First-principles data

## Chevrel-phase BaMo6S8, +0.8% biaxial strain in the (0001) plane
PBEsol results
atomic volume: 19 Å³ per atom
lab value: unstrained BaMo6S8 (R-3): volume 19.54 Å³/atom (177 K, diffraction)

## orthorhombic perovskite potassium metaniobate
AM05 results
atomic volume: 13 Å³ per atom
lab value: volume 12.94 Å³/atom (diffraction)

## orthorhombic Ta3TiSi8 [C222], -2.4% uniaxial strain along [010]
PBEsol results
atomic volume: 14 Å³ per atom

## wurtzite indium mononitride
LDA results
atomic volume: 15 Å³ per atom
lab value: volume 15.39 Å³/atom (diffraction)

## rhombohedral InGa3Sb4 [R3m], at 2 GPa
PBE+D3(BJ) results
atomic volume: 29 Å³ per atom

## tetragonal cadmium diarsenide (CdAs2) [I4122]
PBEsol results
atomic volume: 25 Å³ per atom

## PbCaZrNbO6 [F-43m]
PBE results
atomic volume: 14 Å³ per atom

## orthorhombic titanium orthosilicate (TiSiO4) [Cmmm]
PBE results
atomic volume: 9 Å³ per atom

## MgGeTi2O6 [R3], +3% biaxial strain in the (11-20) plane
SevenNet-0+D3(BJ) (machine-learned potential) results
atomic volume: 11 Å³ per atom

## trigonal VNbN2 [P3m1]
PBE results
atomic volume: 12 Å³ per atom

## rhombohedral LaPrCF [R3m]
SevenNet-l3i5 (machine-learned potential) results
atomic volume: 20 Å³ per atom

## hexagonal NaCdP [P63mc]
PET-MAD-S 1.6 (machine-learned potential) results
atomic volume: 25 Å³ per atom

## CdHgZnSe3 [Imm2], -1.5% uniaxial strain along [100]
Stillinger-Weber (force field) results
atomic volume: 26 Å³ per atom

## NbMo3N4 [C2/m], +1% biaxial strain in the (010) plane
PBE results
atomic volume: 10 Å³ per atom

## rhombohedral Mg2TiSnO6 [R3]
PBEsol results
atomic volume: 11 Å³ per atom

## trigonal Mn3Co6Ga2Ge [P-3m1], -4.5% uniaxial strain along [11-20]
MACE-MPA-0 (machine-learned potential) results
atomic volume: 12 Å³ per atom

## Y3Sc4GaN8 [Pmmm], -2% uniaxial strain along [100]
r²SCAN results
atomic volume: 12 Å³ per atom

## cubic AgZnAs [F-43m]
SevenNet-l3i5 (machine-learned potential) results
atomic volume: 20 Å³ per atom

## hexagonal TiNi6Ge3Si3 [P-6m2]
PET-OMat-S (machine-learned potential) results
atomic volume: 13 Å³ per atom

## trigonal Al3As2Sb [P3m1]
revPBE+D3(BJ) results
atomic volume: 24 Å³ per atom

## Ta3Si [P42/n], +1.6% uniaxial strain along [001]
PET-OMAD-S (machine-learned potential) results
atomic volume: 17 Å³ per atom

## monoclinic W3CrN4 [C2/m], at 10 GPa
PBEsol results
atomic volume: 9 Å³ per atom

## rhombohedral Ni2Cu5 [R-3m], +2.4% biaxial strain in the (0001) plane
LDA results
atomic volume: 11 Å³ per atom

## Cu2InGaO4 [C2/m], at 7.5 GPa
LDA results
atomic volume: 12 Å³ per atom

## CuAu-ordered GaAlN2, -1% biaxial strain in the (001) plane
MACE-MPA-0+D3(BJ) (machine-learned potential) results
atomic volume: 11 Å³ per atom

## trigonal W4S7Se [P3m1], -1% biaxial strain in the (0001) plane
PBE+D3(BJ) results
atomic volume: 17 Å³ per atom

## hexagonal Mo3ZrS8 [P-6m2]
GFN1-xTB (tight binding) results
remark: doubtful: it relaxed to a cell whose proportions differ from the given one's by over 8%
atomic volume: 19 Å³ per atom

## HfNb4N5 [I4/m]
PET-OMAD-S (machine-learned potential) results
atomic volume: 11 Å³ per atom

## rhombohedral Mg3GaAlO6 [R3m], +0.5% uniaxial strain along [0001]
r²SCAN+rVV10 results
atomic volume: 11 Å³ per atom

## face-centered cubic cobalt metal
SevenNet-0 (machine-learned potential) results
atomic volume: 11 Å³ per atom
lab value: volume 11.13 Å³/atom (diffraction)

## monoclinic chromous bromide (CrBr2) [C2/m]
LDA results
remark: not the ground state
atomic volume: 24 Å³ per atom

## orthorhombic Si3C2Ge [Imm2], -2% biaxial strain in the (001) plane
PET-OMat-S (machine-learned potential) results
atomic volume: 13 Å³ per atom